Computed values

## AgK5O2Se [No. 123], +2% uniaxial strain along [001], other dimensions held
HSE06 results
calculated Eg (direct): 2.766 eV
directionally averaged hole effective mass (harmonic mean): 2.083 m_e
strain energy: 1.882 meV/atom
stress along the uniaxial loading direction (positive for tension): 1.009 GPa

## InTaP2O8 [C2/m]
r²SCAN results
median photon energy of the optical transitions: 7.454 eV

## C6H7FO3 [No. 1], at 4 GPa
r2SCAN+rVV10 results
calculated electronic band gap: 5.41 eV

## Pt2NiGe3 [R3m]
HSE06 results
average volume per atom: 16.8 Å³/atom

## Cr2CuSe4 [No. 227]
GGA-PBEsol results
average DOS within approximately ±0.4 eV of the Fermi level: 0.347 states/eV per atom
spin polarisation of the electronic states near the Fermi level: 66.92 %
highest spin moment of any atom: 2.758 μ_B
experimental value: ordered moment = 2.3179 μB (spinel, for Cr, 298 K, B site)

## vanadium disulfide [No. 164], on the lattice of SeS2
r2SCAN+rVV10 results
total magnetic moment per atom: 0.34 μ_B/atom

## CdS4TiTl2 [No. 121]
r²SCAN results
formation enthalpy: -0.92 eV per atom

## AgCo7 [No. 225], on the lattice of Rh7Ag
GGA-PBEsol results
average DOS within approximately ±0.2 eV of the Fermi level: 1.552 states/eV per atom
spin polarisation of the electronic states near the Fermi level: -77.26 %
highest spin moment of any atom: 1.845 μ_B

## 2H graphite (carbon), +1.5% uniaxial strain along [1-100]
HISS results
calculated electronic band gap: 0.00 eV
experimental value: unstrained C (graphite, P63/mmc): band gap = 0.0 eV (0 K)

## ScPtAu2 [P4/mmm]
r2SCAN-L results
formation enthalpy: -0.62 eV per atom

## CrHf6Mn8V [No. 139]
PET-OMat-S (machine-learned potential) results
remark: without LO-TO splitting
highest phonon wavenumber at q = 0 (without LO–TO splitting): 262 cm^-1

## ordered In0.2Ga0.8P0.4As0.6 [No. 44]
r²SCAN results
formation enthalpy: -0.44 eV per atom

## SSe7Sn3Ti [No. 156], at 3 GPa
LDA results
average volume per atom: 21.7 Å³/atom

## NbS4Sn [No. 59]
rev-vdW-DF2 results
formation enthalpy: -0.63 eV per atom

## In2IrSr [No. 63]
r²SCAN results
unit-cell edge length a: 4.380 angstrom
unit-cell parameter b: 11.09 angstrom
lattice constant c: 8.018 angstrom
density: 8.687 g/cm^3
average nearest-neighbour interatomic distance: 2.860 angstrom
experimental value: a = 4.348, b = 11.026, c = 7.986 Å (powder, X-ray diffraction, on the paper's own axes)

## AlMo6Si [No. 123], on the lattice of Fe6AlSi
LDA results
average DOS within approximately ±0.2 eV of the Fermi level: 0.680 states/eV per atom

## MgPb4Se4Te [No. 160]
HSE06 results
calculated Eg (direct): 0.734 eV

## indium oxide [No. 12], -1.5% biaxial strain in the (001) plane
BLYP+D3(BJ) results
calculated Eg (direct): 0.816 eV
experimental value: In2O3 (Ia-3): optical gap = 3.75 eV (direct, undoped)

## PbSnS2 [P4/mmm]
PET-OMAD-S (machine-learned potential) results
average volume per atom: 24.7 Å³/atom

## NbPdSe6Ta [No. 8]
r2SCAN+rVV10 results
average DOS within approximately ±0.2 eV of the Fermi level: 0.141 states/eV per atom

## Co2Ge2U [No. 123]
LDA results
average DOS within approximately ±0.4 eV of the Fermi level: 1.795 states/eV per atom
spin polarisation of the electronic states near the Fermi level: 6.44 %
highest spin moment of any atom: 1.320 μ_B

## CuGe2PdSr [No. 119]
r²SCAN results
average DOS within approximately ±0.2 eV of the Fermi level: 0.450 states/eV per atom

## ScSe4Tl2Y [No. 10]
GGA-PBEsol results
average volume per atom: 26.4 Å³/atom

## carbon dioxide [No. 136], at 1 GPa
PBEsol+D3(BJ)-ATM results
lowest optical phonon frequency at Γ (imaginary shown as negative): 105.8 cm^-1